## KAuTe [Pmc21]
PBE results
computed minimum direct energy gap: 0.08 eV

## PaGe2Si [P42/mmc]
r2SCAN results
atomic volume: 18.6 A^3/atom

## NaNiInF6 [P321]
r2SCAN+U results
atomic volume: 13.1 A^3/atom

## As2SeS2 [P21/c]
r2SCAN+rVV10 results
enthalpy of formation: -0.16 eV per atom

## Li3Zn2SbO6 [C2/m]
r2SCANh results
atomic volume: 9.5 A^3/atom

## K2HgPdF6 [P21/c], transition: Néel
r2SCAN fit to orders results
mean-field Néel temperature T_N from energy mapping: 69 K
Weiss constant from a fit to ordered spin states: -155 K
magnon bandwidth from energy mapping: 30 meV
magnon velocity from energy mapping: 19.7 km s⁻¹

## PaRu2Tl [Fm-3m]
r2SCAN results
atomic volume: 18.7 A^3/atom

## NaLaS2 [R-3m]
HSEsol results
total magnetic moment per atom: 0.00 Bohr magnetons per atom

## BaSrH2Cl2 [P4/nmm]
HSE06 results
enthalpy of formation: -1.70 eV per atom

## La2GeI2 [P-3m1]
r2SCAN results
atomic volume: 39.3 A^3/atom
experimental value: volume = 37.29 Å³/atom (diffraction)

## Sr2GeTcO6 [Cmmm]
r2SCAN+rVV10 results
density: 6.30 g/cm3
E_compound − E_competing phases: 35 meV per atom
cohesive energy per atom: 5.66 eV per atom

## anti-Th3P4-type Nd4Sb3
the Hubbard-I limit (on PBEsol, with multiplets scaled to measurement) results
valency of the f-element ion within the Hubbard-I approximation: 3
energy cost of promoting an electron from the occupied bands into the f states within Hubbard-I: 1.5 eV